| Formula | Symmetry | System | expt. | Method | Remark | Result |
|---|---|---|---|---|---|---|
| KCrTe2 | P-3m1 | - | - | DFT (r2SCAN) | - | formation energy from the elements -0.82 eV per atom |
| Tl2CdF4 | C2/m | - | - | DFT (r2SCAN) | - | cell volume per atom 19.3 Å³ per atom |
| BeGaGd | #194 | - | - | DFT (r2SCAN) | - | max. atomic moment 7.16 μB; magnetisation μ_0M 1.52 T; Fermi-level spin polarization magnitude 6 %; magnetic energy difference ΔE = E_other − E_FM (lowest-energy other order) 25 meV per magnetic atom |
| B₄TiW | #71 | - | - | DFT (PBE) | - | theoretical density 8.81 g/cm3; cohesive energy 7.09 eV per atom; N(E_F) 0.33 per eV per atom |
| Gd₅Mn₂O₁₂ | #12 | - | - | DFT (PBE) | - | formation energy from the elements -2.87 eV per atom |
| BeCoSi | #62 | - | - | DFT (r2SCAN) | - | magnetic moment per atom 0.00 Bohr magnetons per atom |
| CsO₆TaW | #74 | - | - | DFT (PBE) | - | cell volume per atom 16.0 Å³ per atom |
| ScSe₃Y | #10 | - | - | r2SCAN+rVV10 | - | theoretical density 4.72 g/cm3; energy relative to competing phases 16 meV/atom; cohesive energy 5.40 eV per atom |
| F₆FeNiRb | #47 | - | - | r2SCAN linear response | - | width of the magnon spectrum calculated by linear response 115 meV; Curie-Weiss temperature from linear response -362 K; linear-response magnon speed 21.8 km/s |
| Ag₂AsS₄Tl | #23 | - | - | hybrid DFT (HSE06) | - | calculated min. direct gap 1.87 eV |
| Ti2CrH6 | I4/mmm | - | - | DFT (PBE) | - | formation energy from the elements -0.32 eV per atom |
| alpha-lithium metaborate | - | - | volume = 9.26 Å³/atom (diffraction) | the RPA on the volume (on PBEsol's orbitals) | - | equilibrium volume V_0 within the random phase approximation (RPA) 9.27 Å³ per atom |
| Ge₃Mn₅Ni₈ | #221 | - | - | r2SCAN+rVV10 | the magnetic order is undecided | max. atomic moment 3.82 μB; magnetisation μ_0M 1.40 T; Fermi-level spin polarization magnitude 44 %; magnetic energy difference ΔE = E_other − E_FM (lowest-energy other order) 2 meV per magnetic atom |
| CoSiW | #62 | - | - | r2SCAN+rVV10 | - | theoretical density 12.22 g/cm3; energy relative to competing phases 61 meV/atom; cohesive energy 6.38 eV per atom; N(E_F) 0.47 per eV per atom |
| CGd₂O | #166 | - | - | DFT (PBE) | - | theoretical density 8.82 g/cm3; energy relative to competing phases 18 meV/atom; cohesive energy 6.21 eV per atom; N(E_F) 0.10 per eV per atom |
| AsCaYb | #139 | - | - | DFT (r2SCAN) | - | theoretical density 6.05 g/cm3; energy relative to competing phases 98 meV/atom; cohesive energy 3.40 eV per atom; N(E_F) 0.83 per eV per atom |
| AuBa₂O₃Sb | #107 | - | - | r2SCAN+rVV10 | - | formation energy from the elements -1.86 eV per atom |
| AgCd₂GaO₄ | #164 | - | - | DFT (r2SCAN) | - | formation energy from the elements -1.14 eV per atom |
| PtV₂ | #189 | - | - | DFT (PBE) | - | theoretical density 11.43 g/cm3; energy relative to competing phases 280 meV/atom; cohesive energy 5.63 eV per atom; N(E_F) 1.85 per eV per atom |
| LiRh | P-6m2 | - | - | DFT (r2SCAN) | - | shear modulus G 51 GPa; Young's modulus of elasticity 133 GPa |
| Cs₃F₅Mg | #193 | non-spin-polarized | - | DFT (r2SCAN) | - | cell volume per atom 20.8 Å³ per atom |
| Cu₃Mo₄O₁₂ | #204 | - | - | DFT (PBEsol) | - | theoretical density 6.27 g/cm3; N(E_F) 0.29 per eV per atom |
| La₂O₄STi | #129 | - | - | r2SCANh | - | magnetic moment per atom 0.00 Bohr magnetons per atom |
| AsNi₆Si₂ | #189 | - | - | DFT (PBE) | - | theoretical density 7.74 g/cm3; energy relative to competing phases 25 meV/atom; cohesive energy 4.94 eV per atom; N(E_F) 0.31 per eV per atom |
| Fe₂Li₂O₁₁P₃ | #8 | element: Li | - | r2SCAN+U | - | average lithium binding energy E_b 4.22 eV per atom; average voltage for full Li extraction 4.22 V; ΔV/V_0 on Li insertion (V_0 = volume of the Li-free host) 2.9 %; average deinsertion voltage V_av (100% of Li removed) 4.22 V |
| LaNiSn | #12 | - | LaNiSn (Pnma): band gap = 0 eV (a metal, no gap) | DFT (r2SCAN) | - | calculated band gap 0.00 eV |
| Pd₂Ti | #181 | - | - | DFT (PBE) | - | cell volume per atom 15.5 Å³ per atom |
| KMoO₆V | #2 | - | - | r2SCAN+rVV10 | - | cell volume per atom 14.3 Å³ per atom |
| Li₃O₉Ru₄ | #12 | - | - | hybrid DFT (HSE06) | - | calculated band gap 0.00 eV |
| Al₃BO₆ | #31 | - | - | DFT (r2SCAN) | - | theoretical density 3.73 g/cm3; cohesive energy 6.48 eV per atom |
| Ba₄Hf₃O₁₀ | #139 | - | - | DFT (PBE) | - | formation energy from the elements -3.24 eV per atom |
| La₂LiN₃Ni₂ | #71 | - | - | DFT (r2SCAN) | - | max. atomic moment 0.45 μB; magnetisation μ_0M 0.00 T; Fermi-level spin polarization magnitude 0.0 %; magnetic energy difference ΔE = E_other − E_FM (lowest-energy other order) -18.9 meV per magnetic atom |